* Ti2CN4 in P-3m1: BEEF-vdW direction-averaged hole mass m_h (harmonic mean) 1.776 m0
* Li4CdN2 in R-3m, #166: PET-OMAD-S (machine-learned potential) modulus of rigidity (Hill average) 45.31 GPa, Young's modulus (Voigt–Reuss–Hill average) 110.8 GPa, c11 125.0 GPa, c12 25.35 GPa, c13 25.31 GPa, c33 215.2 GPa
* Hf2ZrC in C2/m, #12: HISS computed band gap 0.00 eV
* NbMnRuIr in F-43m, #216, (111) in-plane biaxial strain of -0.5%: DFT-r2SCAN density of electronic states g(E) within roughly 0.2 eV on either side of the Fermi level 0.179 states/eV per atom, average Fermi velocity 5.098 10⁵ m/s, spin polarization near the Fermi level -3.69 %, largest local magnetic moment (spin contribution) 4.035 μB, E(ε) − E(0) 1.088 meV/atom, average in-plane stress (tensile positive) -2.312 GPa
* SrO in P63/mmc, #194, wurtzite input cell: DFT (LDA) (remark: without LO-TO splitting) ω_max(Γ) 338 cm-1 [experiment: SrO (Fm-3m): highest zone-centre phonon 224 cm⁻¹]
* CrIr3 in Pm-3m, -0.75% biaxial strain in the (110) plane: DFT (LDA) density of electronic states g(E) within roughly 0.2 eV on either side of the Fermi level 0.736 states/eV per atom, average Fermi velocity 5.452 10⁵ m/s, spin polarization near the Fermi level 34.97 %, largest local magnetic moment (spin contribution) 1.332 μB, E(ε) − E(0) 4.065 meV/atom, average in-plane stress (tensile positive) -6.442 GPa
* TiCo2Ga in Fm-3m, #225: SevenNet-l3i5 (machine-learned potential) (remark: without LO-TO splitting) ω_max(Γ) 198 cm-1
* Rb2TeO2F4 in I4/m, #87, -2.4% strain applied along the [001] axis: DFT-HSE06 computed minimum direct energy gap 5.323 eV
* MgCu3B in Pm-3m, #221: MACE-MPA-0 (machine-learned potential) softest optical mode frequency at q = 0 (negative if unstable) 36.37 cm-1
* Na2ZrF6 in P-31m, #162: vdW-DF3-opt2 average volume per atom 14.1 Å³ per atom [experiment: Na2ZrF6 (P21/c): volume 13.34 Å³/atom (diffraction)]
* La2GaNiO6 in R-3, #148: DFT-HSE06 largest local magnetic moment (spin contribution) 1.221 μB
* TiHfAu in P4/nmm: DFT-r2SCAN formation energy per atom -0.27 eV atom⁻¹
* ZrMo3B4 in Pmm2, #25: DFT-r2SCAN density of electronic states g(E) within roughly 0.2 eV on either side of the Fermi level 0.354 states/eV per atom
* Hf2NbC2N in I4mm: DFT-HSE06 (remark: doubtful: it includes the strain energy of another functional's geometry) formation energy per atom -1.20 eV atom⁻¹
* CsRb2Ir3S6 in Cm, #8, (001) in-plane biaxial strain of -1%: DFT-PBEsol average volume per atom 20.8 Å³ per atom
* ZrTiTa2Si2 in P4mm, #99: r2SCAN-L computed band gap 0.00 eV
* CoPtSi in F-43m, #216: revTPSS average volume per atom 13.5 Å³ per atom
* CsKS in R-3m, #166: SCAN direction-averaged hole mass m_h (harmonic mean) 3.380 m0
* Mg3Au4Zn in P4/mmm, #123: PBEsol+D3(BJ) (remark: doubtful: it includes the strain energy of another functional's geometry) formation energy per atom -0.53 eV atom⁻¹
* NbMo2 in P4/mmm, #123: DFT-HSE06 computed band gap 0.00 eV
* FrGaO2 in I-42d, -2.4% biaxial strain in the (001) plane: DFT-PBEsol low-frequency dielectric constant 15.3
* K2CdSiSe4 in I-4, #82: DFT-PBEsol softest optical mode frequency at q = 0 (negative if unstable) 35.94 cm-1, mean high-frequency relative permittivity 5.203, static refractive index n(0) averaged over directions 2.281, optical anisotropy Δn (n_e − n_o) -0.113
* corundum-type In2S3, [0001]–[1-100] shear strain: +1.5%: DFT-r2SCAN softest optical mode frequency at q = 0 (negative if unstable) 64.81 cm-1
* CsRbV2N4 in F-43m, #216: LAK computed minimum direct energy gap 0.997 eV
* Ta2GeP in Pc, #7: DFT-PBEsol bulk elastic modulus 194 GPa
* hexagonal InFeO3 in P63/mmc, #194, under 3 GPa: DFT-HSE06 (remark: not the ground state) largest local magnetic moment (spin contribution) 4.111 μB
* HgZnSe2 in Pmn21, #31: DFT-HSE06 computed band gap 0.86 eV
* Ti6Al2C in Fm-3m, #225: MS-PBEl average volume per atom 15.7 Å³ per atom
* ScZr4Zn in Cmmm, #65, using the ScZr4Mg cell parameters: DFT-PBEsol density of electronic states g(E) within roughly 0.2 eV on either side of the Fermi level 1.193 states/eV per atom
* delafossite CuGaO2, (10-10) in-plane biaxial strain of +0.5%: DFT-r2SCAN average volume per atom 11.0 Å³ per atom [experiment: unstrained CuGaO2 (R-3m): volume 11.32 Å³/atom (diffraction)]
* NbRh in P2/m, #10: DFT-r2SCAN cell length a 4.867 Å, b lattice parameter 2.839 Å, lattice constant c 7.023 Å, crystallographic density D_x 10.37 g cm⁻³, average distance from each atom to its closest neighbor 2.740 Å, conventional unit cell angle β 104.2 degrees
* CaMgGe in P4/nmm, #129: PET-OMat-S (machine-learned potential) softest optical mode frequency at q = 0 (negative if unstable) 99.39 cm-1